- tetragonal CrRhPt14 (space group P4/mmm): r²SCAN magnetisation 0.022 T, spin polarisation at Fermi level -23 %
- D019 Fe3Sn: r²SCAN site moments (Fe) 2.78 μB, site moments (Sn) -0.10 μB; vs measured: ordered moment 2.27 μB (single crystal, for Fe, 2 K, SQUID saturation magnetisation per Fe)
- hexagonal Ta4AuC2As (space group P-6m2): r²SCAN elastic constant (C11) 376 GPa, elastic constant (C12) 129 GPa, elastic constant (C13) 168 GPa, elastic constant (C33) 406 GPa, elastic constant (C44) 122 GPa
- Sr2Ti2Sb2OF2 (space group I4/mmm): r²SCAN states at the Fermi level 0.022 per eV per atom
- trigonal CsRbHfBr6 (space group P-31c): r²SCAN+rVV10 energy of formation -1.79 eV/atom
- tetragonal Y5Bi4Se (space group I4/m): r²SCAN+rVV10 energy of formation -1.31 eV/atom
- ScAu2Zn3 (space group P6/mmm): r²SCAN plasma frequency 4.17 eV, rms Fermi velocity 6.20 ×10⁵ m/s, resistivity times mean free path 21.8 ×10⁻¹⁶ Ω m², lowest plasma frequency 3.02 eV, highest plasma frequency 5.81 eV, resistivity times mean free path along best axis 13.8 ×10⁻¹⁶ Ω m²
- monoclinic Ca3Ga3Al (space group C2/m): r²SCAN plasma frequency 2.74 eV, rms Fermi velocity 3.80 ×10⁵ m/s, resistivity times mean free path 26.3 ×10⁻¹⁶ Ω m², lowest plasma frequency 2.12 eV, highest plasma frequency 3.50 eV, resistivity times mean free path along best axis 17.1 ×10⁻¹⁶ Ω m²
- triclinic C17H17N3OS (space group P-1): r²SCAN+rVV10 electrons per atom (filled shells, C 2p) 2.8, band centre from the valence band top (filled shells, C 2p) -5.70 eV, electrons per atom (filled shells, H 1s) 0.7, band centre from the valence band top (filled shells, H 1s) -6.31 eV, electrons per atom (filled shells, O 2p) 4.7, band centre from the valence band top (filled shells, O 2p) -3.79 eV
- RbPdThS3 (space group P21/m): r²SCAN+rVV10 nearest neighbours (Pd–S) 2.34 Å, nearest neighbours (Th–S) 2.74 Å, nearest neighbours (Rb–S) 3.40 Å
- rhombohedral Pd2Bi3 (space group R-3c): r²SCAN+rVV10 interband ε2 (0.5 eV) 129, interband ε2 (0.75 eV) 91, interband ε2 (1 eV) 69, interband ε2 (1.25 eV) 52, interband ε2 (1.5 eV) 33, interband ε2 (2 eV) 17
- tetragonal Li14MgSi4 (space group I-42d): r²SCAN electron mass (in the ab plane) 0.34 m_e, electron mass (along c) 0.56 m_e
- monoclinic Rb2CaCd2Te4 (space group C2/m): r²SCAN+rVV10 quadrupole coupling size (Ca) 2.83 MHz, highest NQR line (Ca) 0.605 MHz, field gradient Vzz (Cd) -5.84 ×10²¹ V/m², field gradient's asymmetry (Cd) 0.33
- monoclinic Y2Cu2O5 (space group C2/m): r²SCAN calculated band gap 0.95 eV
- trigonal Rb3ZnMn2F9 (space group P-3m1): r²SCAN+U nearest neighbours (Zn–F) 2.05 Å, nearest neighbours (Mn–F) 2.12 Å, nearest neighbours (Rb–F) 2.96 Å
- monoclinic Sr2RuN3 (space group C2/c): r²SCAN energy of formation -0.55 eV/atom
- monoclinic C6H9ClN2O2 (space group C2/c): r²SCAN+rVV10 energy above hull 275 meV/atom, cohesive energy 4.49 eV/atom, density 1.67 g/cm³
- tetragonal Sr8Bi5Sb (space group I-4): r²SCAN+rVV10 volume 36.5 Å³/atom
- monoclinic La4Cu2Sn5 (space group C2/m): r²SCAN interband ε2 (3 eV) 13, interband ε2 (5 eV) 8.7
- rhombohedral InVF2 (space group R-3m): r²SCAN+U+rVV10 states at the Fermi level 0.16 per eV per atom
- hexagonal Rb2Se2 (space group P-62m): r²SCAN+rVV10 bulk over shear modulus 2.20, longitudinal sound speed 2.75 km/s, transverse sound speed 1.46 km/s, mean sound speed 1.64 km/s, Debye temperature 145 K, minimum lattice thermal conductivity 0.28 W/(m K)
- ScTaFe4 (space group F-43m): r²SCAN energy of formation -0.12 eV/atom
- tetragonal Sr2MnPt3Sn4 (space group P-4m2): r²SCAN magnetisation 0.19 T, spin polarisation at Fermi level 4 %
- monoclinic Na2CePuBr8 (space group P2/m): r²SCAN+U electron density of states mass 17 m_e, effective density of conduction states at 300 K 1.7e+21 per cm³, distance to the next conduction band of its spin 0.20 eV, hole density of states mass 20 m_e, effective density of valence states at 300 K 2.2e+21 per cm³, distance to the next valence band of its spin 0.11 eV